Within LDA, a slab cut parallel to the (001) plane of MoCoNi2 (about 8 Å thick ({0001} on the underlying hexagonal axes)) is found to have a work function of 5.1 eV.
η-uranium(VI) oxide (100) (10.4 Å film) was studied in PBEsol, where its electron affinity equals 5.3 eV.
Mg4La2IrRh in #38 was studied in PBEsol, where its density of states within about 0.2 eV of the Fermi level equals 0.667 states/eV per atom, its shear modulus (Hill average) equals 25.46 GPa, its Young's modulus (Hill average) equals 67.35 GPa, its Poisson's ratio (Hill average) equals 0.323, its longitudinal speed of sound in a polycrystal equals 3.951 km/s and its transverse speed of sound in a polycrystal equals 2.022 km/s.
Within PBEsol, the neutral point defect Co_Mn (site 3 of 3) in Mn5Co3 in #65 (32-atom cell) (remark: doubtful) is found to have a mean outward shift of the defect site's first shell of neighbours of -0.010 Å and a largest shift of a host atom of 0.038 Å.
Ti2NbMo3 in #38 was studied in r²SCAN-L (remark: doubtful: it includes the strain energy of another functional's geometry), where its energy of formation equals -0.1 eV per atom.
BaTaSe3 (10-10) in #194 (6.1 Å film) was studied in GAM, where its density of states within about 0.2 eV of the Fermi level equals 0.526 states/eV per atom.
Within rVV10, a sheet of VOBr2 in Immm (3 layers) is found to have a density of states within about 0.2 eV of the Fermi level of 0.376 states/eV per atom, a spin polarisation near the Fermi level of 99.99 % and a largest spin moment on one atom of 0.854 μB.
KYO2 (11-20) in #194 (6.9 Å film) was studied in r2SCAN, where its surface energy equals 1.1 J/m².
Within r2SCAN, La2SbO2 (100) in #139 (8.0 Å film) (remark: doubtful) is found to have a density of states within about 0.2 eV of the Fermi level of 0.249 states/eV per atom.
Within PET-OMat-S (machine-learned potential), Sc3HfC2S2 in P3m1 (remark: without LO-TO splitting) is found to have a top optical phonon of 543 cm⁻¹.
CdHgSSe (11-20) in #156 (4.2 Å film) was studied in r2SCAN, where its surface energy equals 0.2 J/m².
Within PET-OMat-S (machine-learned potential), Cs2K2NiO4 in Cm is found to have a transverse speed of sound in a polycrystal of 1.569 km/s and an elastic Debye temperature of 183.9 K.
Within rev-vdW-DF2, the neutral point defect Vac_Ca in Ca2MgPt4Al3 in #115 (40-atom cell) is found to have a density of states within about 0.4 eV of the Fermi level of 0.385 states/eV per atom.
zirconium triselenide in #11 was studied in rev-vdW-DF2 (remark: doubtful: the gap is so narrow that the bands may be crossed or inverted), where its theoretical band gap equals 0.1 eV. Measurements on it find a band gap of 1.1 eV (single crystal, 295 K, optical absorption).
Sc6Zn2CS in #12 was studied in PBEsol, where its longitudinal speed of sound in a polycrystal equals 5.950 km/s, its transverse speed of sound in a polycrystal equals 3.317 km/s and its elastic Debye temperature equals 416.3 K.
Within LDA, BaIr2BAs (100) in #107 (9.9 Å film) is found to have a density of states within about 0.2 eV of the Fermi level of 0.435 states/eV per atom.
Within rVV10, Ta3Ni in #223 is found to have a density of states within about 0.4 eV of the Fermi level of 1.025 states/eV per atom.
ScNiAl2 (001) in #63 (6.6 Å film) was studied in HSE06 (remark: doubtful: it includes the strain energy of another functional's geometry), where its surface energy equals 2.1 J/m².
V2Se3 (010) in #2 (13.2 Å film) was studied in PBEsol (remark: not the ground state), where its surface energy equals 0.6 J/m².
Within PBEsol, BaSr2Zn (110) in #99 (8.5 Å film) is found to have a surface energy of 0.5 J/m².
Fe2CoPtNi2 in #99 was studied in PBEsol, where its elastic constant C13 equals 180.7 GPa, its elastic constant C33 equals 290.5 GPa, its elastic constant C44 equals 113.6 GPa, its largest spin moment on one atom equals 2.696 μB, its Poisson's ratio (Hill average) equals 0.322 and its longitudinal speed of sound in a polycrystal equals 5.500 km/s.
Within HSE06, BaPbZr2O6 in #225 (remark: doubtful) is found to have a hole mass (harmonic mean over directions) of 1.487 m_e.
Sc3AgIn2 (10-10) in #164 (12.8 Å film) was studied in r2SCAN, where its work function equals 3.6 eV.
Within HSE06, a neutral S-on-Ge antisite in PtGeS2Se in C2/m (30-atom cell) is found to have a theoretical widest gap near the Fermi level of 0.997 eV and a theoretical gap between filled and empty levels of 0.997 eV.
The neutral point defect Ru_Ti (site 3 of 4) in Ti4TaRu3Cu2 in #8 (30-atom cell) was studied in HSE06, where its density of states within about 0.4 eV of the Fermi level equals 0.422 states/eV per atom.
Within HSE06, the neutral point defect Vac_S (site 3 of 4) in Zn8S4Se3Te in #156 (48-atom cell) is found to have a theoretical widest gap near the Fermi level of 1.207 eV and a theoretical gap between filled and empty levels of 1.207 eV.
Within SevenNet-l3i5 (machine-learned potential), Sr2CuF8 in #12 is found to have a volume of 16 Å³ per atom.
CoNi5Zn6 (010) in #65 (17.4 Å film) was studied in r2SCAN, where its density of states within about 0.2 eV of the Fermi level equals 0.440 states/eV per atom.
Within BLYP, Ca substituting for Ba in Ba2WInO6 in Fm-3m (1 in 8) (remark: doubtful: it includes the strain energy of another functional's geometry) is found to have a substitution energy of 0.8 eV.
Within r2SCAN, the neutral point defect Vac_Si (4-fold site) in Sr2Pt4NiSi3 in #115 (30-atom cell, from the pure elements) is found to have a defect formation energy of 1.6 eV.
Within PBEsol, zinc-blende CdS in F-43m is found to have a lattice constant a of 5.833 Å, a density of 4.837 g/cm³, a mean distance to the nearest neighbour of 2.526 Å and a mean distance from S to its 4 nearest neighbours of 2.526 Å. Experimentally, CdS (F-43m) has a = 5.825 Å (zincblende, 298 K) and a density of 4.82 g/cm³ (cubic).
Within PBEsol, the neutral point defect Vac_Mg in MgY2N in #194 (32-atom cell, from the pure elements) is found to have a defect formation energy of 1.3 eV.